First-principles data

ThRhH6 (space group R-3m) was studied in DFT (r2SCAN), where its mean atomic volume equals 8.7 Å3/atom.

K2Ba13S14 (space group I4/m, no. 87) was studied in DFT (r2SCAN), where its mean atomic volume equals 34.4 Å3/atom.

HfBe2 (space group P6/mmm, no. 191) was studied in r2SCAN+rVV10, where its mean atomic volume equals 13.0 Å3/atom.

BiAlWO6 (space group P312) was studied in hybrid DFT (HSE06), where its mean atomic volume equals 12.2 Å3/atom.

Within DFT (r2SCAN), LiAlBr4 (space group P21/m, no. 11) is found to have a mean atomic volume of 30.4 Å3/atom.

CsBrF (space group Pmma, no. 51) was studied in DFT (r2SCAN), where its mean atomic volume equals 30.6 Å3/atom.

Within rev-vdW-DF2, α-GaGeTe is found to have a mean atomic volume of 28.3 Å3/atom.

Within DFT (r2SCAN), LuOs2Ge2 (space group I4/mmm, no. 139) is found to have a mean atomic volume of 17.4 Å3/atom.

Au2Sn (space group Cmcm, no. 63) was studied in DFT (r2SCAN), where its mean atomic volume equals 21.0 Å3/atom.

wurtzite BP (space group P63mc, no. 186) was studied in DFT (r2SCAN), where its mean atomic volume equals 11.7 Å3/atom. Experiment gives BP (F-43m) a volume of 11.77 Å³/atom (diffraction).

MgNiP2 (space group P21/c, no. 14) was studied in DFT (r2SCAN), where its mean atomic volume equals 16.7 Å3/atom.

PdZrS2 (space group P3m1) was studied in r2SCAN+rVV10, where its mean atomic volume equals 19.3 Å3/atom.

Within r2SCAN+rVV10, alpha-Li2Te2O5 is found to have a mean atomic volume of 13.5 Å3/atom. Measurements on it find a volume of 13.79 Å³/atom (diffraction).

Within DFT (r2SCAN), GaF2 (space group Cmc21, no. 36) is found to have a mean atomic volume of 13.7 Å3/atom.

NaHgSbSe3 (space group P213) was studied in r2SCAN+rVV10, where its mean atomic volume equals 30.6 Å3/atom.

Within hybrid DFT (HSE06), BaSn2O5 (space group Cmmm) is found to have a mean atomic volume of 13.6 Å3/atom.

Within DFT (r2SCAN), Li3PdTl2 (space group P4/mmm, no. 123) is found to have a mean atomic volume of 17.8 Å3/atom.

Within r2SCAN+rVV10, BiSI (space group Pnma, no. 62) is found to have a mean atomic volume of 34.2 Å3/atom. Measurements on BiSI (Pnma) find a volume of 29.62 Å³/atom (diffraction).

NaCa2Cu3Sb3 (space group P6322, no. 182) was studied in DFT (r2SCAN), where its mean atomic volume equals 23.6 Å3/atom.

Within DFT (r2SCAN), NaScF4 (space group P4/nbm) is found to have a mean atomic volume of 11.8 Å3/atom. In experiments on NaScF4 (P31), the volume is 12.50 Å³/atom (293 K, diffraction).

Within DFT (r2SCAN), NaOsO2Cl2 (space group Amm2) is found to have a mean atomic volume of 18.1 Å3/atom.

lepidocrocite-type VO(OH) (space group Cmc21, no. 36) was studied in r2SCAN+D4, where its mean atomic volume equals 9.1 Å3/atom.

Within r2SCAN+D4, Zr2Se3 (space group R3m, no. 160) is found to have a mean atomic volume of 23.5 Å3/atom.

YPd2Si2 (space group I4/mmm, no. 139) was studied in DFT (r2SCAN), where its mean atomic volume equals 17.0 Å3/atom.